DFT results

Task: estimate the HSE result for Rb2LiSbCl6 (space group Fm-3m).
Answer: calculated minimum direct band gap 4.17 eV and calculated band gap with SOC 3.54 eV

Q: What does r²SCAN give for a (0001)-oriented surface of RbSrCl3 (space group #148)?
A: The surface energy σ is 0.1 J/m2.

Task: estimate the r²SCAN result for SmCo4Cu (space group #187) (remark: 4f levels left out).
Answer: calculated bandgap energy 0.0 eV

Q: What does r2SCANh give for ZrPdSn (space group F-43m)?
A: The volume per atom is 21 Å³/atom.
In experiments on it, the volume is 21.05 Å³/atom (diffraction).

Q: What does r²SCAN give for LuRuGe2 (space group #55)?
A: The shear modulus of elasticity is 86 GPa and the Young modulus is 214 GPa.

Q: What does r²SCAN give for Y4FeGe8 (space group Pmm2)?
A: The bulk modulus K is 79 GPa.

Task: estimate the the RPA on the bulk modulus (on r2SCAN's orbitals) result for inverse perovskite Sc3InN.
Answer: B_RPA 113.1 GPa

Task: estimate the r²SCAN result for ZrAuIn (space group #216) (temperature: 300).
Answer: lattice thermal conductivity along [001] at room temperature obtained by solving the BTE with r2SCAN force constants 12.75 W/m-K

Task: estimate the DD-r2SCANH with spin-orbit coupling result for xenotime YPO4 (space group I41/amd).
Answer: bandgap difference (lowest direct − fundamental, DD-r2SCANH) 0.16 eV

Task: estimate the AMSET (on r2SCAN's bands) result for Cs2MoS4 (space group Pnma) (light: 405, lifetime: 1, gap: G0W0, bands: semilocal).
Answer: electron drift mobility in the PV cell 3.1 cm²/(V s) and hole mobility in the cell 1.4 cm²/(V s)

Q: What does HSE give for MgFeTi4O10 (space group #38)?
A: The Young's modulus E from the HSE06 hybrid functional is 196 GPa, the shear modulus of elasticity is 74.2 GPa and the HSE06 bulk modulus is 186 GPa.

Q: What does r2SCAN+U give for MnZrO3 (space group #161)?
A: The density is 5.28 g cm⁻³ and the E_hull (compound itself excluded from the hull) is 28 meV per atom.

Q: What does r²SCAN give for Ti10Si3As3 (space group #189)?
A: The density is 5.26 g cm⁻³, the E_hull (compound itself excluded from the hull) is 15 meV per atom, the cohesive energy per atom is 5.23 eV/atom and the DOS(EF) is 0.67 per eV per atom.

Q: What does HSE06+D3 give for LiV(PO4)F (space group P-1)?
A: The E_form is -2.7 eV/atom.

Task: estimate the r²SCAN result for CsCl-type MgO.
Answer: E_form -2.2 eV/atom
In the lab, MgO (Fm-3m) shows a formation enthalpy of -601.6 kJ/mol (298 K, microcrystal).

Q: What does HSE give for monoclinic Na3YCl6 (space group #14)?
A: The calculated minimum direct band gap is 6.66 eV and the calculated band gap with SOC is 6.64 eV.

Task: estimate the the RPA on the volume (on r2SCAN's orbitals) result for CaAg4Ga2 (space group #136).
Answer: V_RPA 19.21 Å³/atom

Q: What does r²SCAN give for WAl6Ge (space group #149)?
A: The net magnetization is 0.0 μ_B/atom.

Task: estimate the r²SCAN result for FeAl6Sn2 (space group #189).
Answer: bulk modulus K 75 GPa

Task: estimate the HSE result for HfZr2Se6 (space group #164).
Answer: calculated minimum direct band gap 1.86 eV

Task: estimate the r2SCAN+DMFT at 600 K with a fixed double counting result for V2SnC MAX phase.
Answer: percentage of magnetic-ion-derived states at the poorer edge of the DMFT gap Eg, reported as 0 if Eg is zero or set by a wide band 0.00 %

Q: What does r²SCAN give for Mn6FeGaN2 (space group #225)?
A: The density is 6.63 g cm⁻³, the E_hull (compound itself excluded from the hull) is 38 meV per atom, the cohesive energy per atom is 3.97 eV/atom and the DOS(EF) is 0.42 per eV per atom.

Task: estimate the r²SCAN result for a (2 0 -1)-oriented surface of Fe8Co2Cu (space group #12).
Answer: WF 4.5 eV

Task: estimate the r2SCAN+U result for Li9Mn10O20 (space group #2).
Answer: net magnetization 0.0 μ_B/atom